3R-CuScO2 (at 3 GPa) was studied in r2SCAN meta-GGA (remark: doubtful), where its hole effective mass mh* harmonically averaged over directions equals 0.962 m0.
hexagonal W4TaCN4 (space group P-6m2) was studied in DFT (PBE) (remark: doubtful: the k-mesh, or the interpolation on it, may be too coarse), where its average DOS within approximately ±0.2 eV of the Fermi level equals 0.382 states/eV per atom.
monoclinic Ag-In-Sn compound Ag9InSn2 (space group P2) was studied in DFT (PBEsol), where its ΔEf equals -0.03 eV/atom.
L12 Ir3Zr (+1% biaxial strain in the (001) plane) was studied in MACE-MPA-0 (machine-learned potential), where its lowest Γ-point phonon frequency excluding acoustic modes (imaginary reported as negative) equals 95.24 1/cm.
tetragonal CsLiZnF4 (cesium lithium zinc fluoride) (space group P4/mmm) was studied in PBE+D3, where its calculated electronic band gap equals 4.14 eV.
trigonal ScAlN2 (scandium aluminum nitride) (space group P3m1) (at 8 GPa) was studied in GW (G0W0@PBEsol), where its calculated minimum direct band gap equals 4.643 eV.
Within r2SCAN meta-GGA, pyrochlore-type lanthanum zirconium oxide (+1.5% uniaxial strain along [001]) is found to have an average electron effective mass of 1.06 m0.
Within optB88-vdW, triclinic HfZrCl8 (hafnium zirconium chloride) (space group P-1) (remark: doubtful) is found to have a hole effective mass mh* harmonically averaged over directions of 1.984 m0.
tetragonal Mg-Li-Bi compound MgLiBi (space group P4/nmm) was studied in r2SCAN meta-GGA, where its V/N equals 23.1 Å^3/atom.
As measured, NbN (Fm-3m) at ambient pressure has a volume of 10.57 Å³/atom (diffraction). cubic niobium(III) nitride (space group Fm-3m) (at 12 GPa) was studied in rVV10, where its V/N equals 10.7 Å^3/atom.
double perovskite cesium sodium scandium chloride was studied in PET-MAD-S 1.6 (machine-learned potential), where its VRH shear modulus G equals 15.11 GPa, its E_Hill equals 37.05 GPa, its stiffness matrix element C11 equals 47.95 GPa, its stiffness matrix element C12 equals 9.85 GPa, its stiffness matrix element C44 equals 12.93 GPa and its ν (Hill average) equals 0.226.
MoVTe2Se2 (space group P3m1) (+1.5% biaxial strain in the (0001) plane) was studied in DFT-LDA, where its average DOS within approximately ±0.2 eV of the Fermi level equals 0.417 states/eV per atom, its electron spin polarization in an energy window around EF equals -27.26 %, its largest single-site spin moment (m_max) equals 0.589 Bohr magnetons, its energy relative to the unstrained structure equals 5.255 meV per atom and its mean in-plane stress σ∥ (positive = tensile) equals 2.529 GPa.
hexagonal B6N5P (space group P-62m) (at 4.5 GPa) was studied in rev-vdW-DF2, where its a equals 4.549 Å, its unit cell dimension c equals 6.092 Å, its crystal density equals 2.522 g/cm³, its ⟨dNN⟩ equals 1.491 Å, its minimum first-shell distance around N equals 1.417 Å and its distance from nitrogen to the furthest atom in its first coordination sphere equals 1.520 Å.
Within DFT (PBEsol), rhombohedral In2Sc3N5 (indium scandium nitride) (space group R-3m) is found to have a V/N of 11.7 Å^3/atom.
A 2D slab of aluminium nitride (+0.8% biaxial strain in its plane) was studied in DFT (PBE), where its ⟨dNN⟩ equals 1.825 Å, its geometric thickness (center to center of the outermost atoms) equals 0.000 Å, its minimum first-shell distance around Al equals 1.825 Å and its distance from aluminum to the furthest atom in its first coordination sphere equals 1.825 Å.
trigonal Fe-Pd-Pt-Ni compound Fe3PdPtNi (space group P3m1) (on the lattice of Fe3CoPtNi) was studied in DFT-LDA, where its electron spin polarization in an energy window around EF equals -10.47 % and its largest single-site spin moment (m_max) equals 2.584 Bohr magnetons.
As measured, CuGaSe2 (chalcopyrite, I-42d) at ambient pressure has a = 5.614, c = 11.022 Å (X-ray diffraction) and a density of 5.56 g/cm³. chalcopyrite CGSe (space group I-42d) (at 2 GPa) was studied in DFT (PBEsol), where its a equals 5.527 Å, its unit cell dimension c equals 10.98 Å, its crystal density equals 5.766 g/cm³, its ⟨dNN⟩ equals 2.375 Å, its minimum first-shell distance around Ga equals 2.414 Å and its distance from gallium to the furthest atom in its first coordination sphere equals 2.414 Å.
cubic ruthenium monosilicide (space group Fm-3m) (at 4.5 GPa) was studied in MACE-MPA-0 (machine-learned potential), where its enthalpy relative to the P213 phase equals 698.1 meV per atom.
monoclinic Pb4SSe2Te (space group Pm) was studied in rev-vdW-DF2, where its average electron effective mass equals 0.33 m0.
Within r2SCAN meta-GGA, a 2D slab of VPBr (-1% biaxial strain in its plane) (remark: doubtful) is found to have a magnetic moment per atom of 0.22 μB per atom.
Within rev-vdW-DF2, tetragonal MgZnF4 (magnesium zinc fluoride) (space group I41/amd) is found to have a calculated electronic band gap of 4.31 eV.
Within PW91, cubic MgLu2S4 (magnesium lutetium sulfide) (space group Fd-3m) (started as I41/amd) is found to have a calculated electronic band gap of 1.84 eV.
trigonal GaAlAs2 (gallium aluminum arsenide) (space group P3m1) (at 0.5 GPa) was studied in HSE06@PBE, where its calculated minimum direct band gap equals 1.300 eV.
Within DFT (PBEsol), orthorhombic YGaAlN3 (yttrium gallium aluminum nitride) (space group Imm2) (+0.8% biaxial strain in the (001) plane) is found to have a distance from yttrium to the furthest atom in its first coordination sphere of 2.334 Å and a lattice strain perpendicular to the (001) planes of -0.384 %.